Calculations on TaMo7 intermetallic (space group No. 229) with DFT-LDA yield a cell volume per atom of 15.2 Å3/atom.
With MS1, we obtain for AuF3 (gold(III) fluoride) (space group No. 182) a cell volume per atom of 14.7 Å3/atom.
With mBEEF, we obtain for Lu2CS (space group No. 194) a cell volume per atom of 17.4 Å3/atom.
With r2SCAN meta-GGA, we obtain for the gallium aluminum arsenide GaAl2As3 (space group No. 186) a cell volume per atom of 22.9 Å3/atom.
With r2SCAN+D3(BJ), we obtain for BSe (space group R-3m) (+1.6% biaxial strain in the (0001) plane) a cell volume per atom of 16.6 Å3/atom.
With DFT (PBEsol), we obtain for YVO4 (space group I41/amd) (+1% uniaxial strain along [001]) a cell volume per atom of 13.2 Å3/atom. Measurements on unstrained YVO4 (I41/amd) find a volume of 13.28 Å³/atom (diffraction).
With Stillinger-Weber (force field), we obtain for Cd5SeTe4 (space group I-4m2) a cell volume per atom of 32.7 Å3/atom.
With SOGGA, we obtain for YRuIrGa2 intermetallic (space group No. 119) a cell volume per atom of 17.3 Å3/atom.
Calculations on LaSb2B2N (space group No. 139) with r2SCAN-L yield a cell volume per atom of 18.7 Å3/atom.
Calculations on Na4Zr2Se3S3 (space group No. 8) with PET-OMat-S+D3(BJ) (machine-learned potential) yield a cell volume per atom of 22.7 Å3/atom.
Calculations on Al4C2SSe (space group No. 82) with DFT (PBEsol) yield a cell volume per atom of 15.8 Å3/atom.
With HSE06 hybrid DFT, we obtain for the strontium tungsten oxide SrW2O6 (space group No. 12) (ε_biax = -1.5% in the (001) plane) a cell volume per atom of 13.7 Å3/atom.
With DFT (PBEsol), we obtain for Y2ZnPt3 intermetallic (space group No. 166) a cell volume per atom of 18.0 Å3/atom.
Calculations on 2H-barium nickelate with r2SCAN meta-GGA yield a cell volume per atom of 13.2 Å3/atom. Measurements on it find a volume of 13.20 Å³/atom (diffraction).
Calculations on Au4SnSb (space group P4/mmm) with rev-vdW-DF2 yield a cell volume per atom of 20.2 Å3/atom.
With rev-vdW-DF2, we obtain for PtSe2I6 (space group No. 2) a cell volume per atom of 36.8 Å3/atom.